{"compound": "Mg6GaO8", "space_group": "Fm-3m", "method": "r²SCAN, at 300 K with vibrations", "phonon-corrected volume V at 300 K from the r2SCAN meta-GGA [Å³ per atom]": 10.04}
{"compound": "BeZnSn2As4", "space_group": "I-4", "method": "r²SCAN", "bulk modulus B [GPa]": 65}
{"compound": "Ti4Ta4Fe15Si9", "space_group": "F-43m", "system": "j: 0.7, double counting: fixed, bands: r2scan, kelvin: 600", "method": "r²SCAN+DMFT at 600 K with J = 0.7 eV and a fixed double counting, paramagnetic, with an assumed rate for phonons", "electrical resistivity ρ of the paramagnetic phase at 600 K from DMFT [uOhm cm]": 314}
{"compound": "MgAgSb", "space_group": "F-43m", "method": "r²SCAN", "bulk modulus B [GPa]": 66}
{"compound": "Nb3Ag", "space_group": "Cmmm", "method": "r²SCAN", "bulk modulus B [GPa]": 156}
{"compound": "ThPdSn", "space_group": "F-43m", "method": "r²SCAN", "bulk modulus B [GPa]": 105}
{"compound": "M'-YTaO4", "expt.": "YTaO4 (C2/c): band gap = 5.0 eV (transmittance); YTaO4 (M' monoclinic, P2/c): density = 7.55 g/cm³ (lightly doped phosphor)", "method": "PBE0", "computed direct band gap [eV]": 6.93, "volumetric mass density [g/cc]": 7.54}
{"compound": "Y4Te3I", "space_group": "Cmmm", "method": "r²SCAN+rVV10", "plasma energy along the a direction [eV]": 2.53, "plasma frequency along the b axis [eV]": 3.00, "plasma energy along the c direction [eV]": 4.39, "free-carrier plasma frequency along the direction where it is highest [eV]": 4.39}
{"compound": "PtSnO4", "space_group": "P21212", "method": "r²SCAN", "volumetric mass density [g/cc]": 9.12, "E_hull (compound itself excluded from the hull) [meV atom⁻¹]": 20, "cohesive energy [eV/atom]": 4.61}
{"compound": "Cr3Re2C4", "space_group": "R3m", "method": "PBEsol", "volumetric mass density [g/cc]": 11.49, "E_hull (compound itself excluded from the hull) [meV atom⁻¹]": 84, "DOS at the Fermi level [per eV per atom]": 0.46}
{"compound": "NaGe3O", "space_group": "R-3m", "method": "HSE06", "computed direct band gap [eV]": 0.62}
{"compound": "BaSr3Ti2Ge2O12", "space_group": "P4/mmm", "method": "HSE06", "computed VBM–CBM gap [eV]": 3.00}
{"compound": "Gd3InO6", "space_group": "R-3", "method": "HSE06", "computed direct band gap [eV]": 5.20}
{"compound": "Tl3GeTe3", "space_group": "R-3", "system": "temperature: 600, bands: hse06, carriers: holes, doping: 19", "method": "strained cells' stresses (r²SCAN+rVV10)", "AMSET input longitudinal modulus [GPa]": 29}
{"compound": "PrScO3", "space_group": "Pnma", "method": "r²SCAN", "bulk modulus B [GPa]": 172}
{"compound": "AuSnTe", "space_group": "P213", "method": "r²SCAN+rVV10", "bulk modulus B [GPa]": 74}
{"compound": "CoGe", "space_group": "P63/mcm", "method": "r²SCAN", "E_f [eV/atom]": -0.07}
{"compound": "Zn3In", "space_group": "Cmcm", "method": "r²SCAN+rVV10, from the Fermi surface", "⟨ωp⟩ [eV]": 8.39}
{"compound": "TbB2C2", "space_group": "P4/mbm", "expt.": "volume = 10.29 Å³/atom (diffraction)", "method": "r²SCAN", "average volume per atom [Å³ per atom]": 10.3}
{"compound": "TaNS", "space_group": "R-3m", "method": "HSE06", "magnetic moment per atom [Bohr magnetons per atom]": 0.00}
{"compound": "CuBe2BS4", "space_group": "I-4", "system": "(101) surface", "method": "r²SCAN+rVV10", "surface energy γ [J m⁻²]": 1.01}
{"compound": "ZnAlNOF6", "space_group": "Ima2", "method": "BSE on r²SCAN", "X-ray linear dichroism (XLD) at the nitrogen K edge [Mb]": 22.25, "energy of the first N K-edge peak below the conduction band minimum (BSE) [eV]": 8.3}
{"compound": "Be2Si8C9", "space_group": "P3m1", "method": "r²SCAN", "average volume per atom [Å³ per atom]": 9.9}
{"compound": "OsBeGe", "space_group": "P3112", "system": "(11-21) surface", "method": "r²SCAN", "work function [eV]": 4.88}